DFT results

α-lithium oxide, 4 GPa by HSE06@PBE → calculated band gap 6.77 eV; vs lab value: Li2O (Fm-3m) at ambient pressure: band gap = 8.0 eV
CdZn2S3 (P3m1) by PBE → calculated band gap 1.40 eV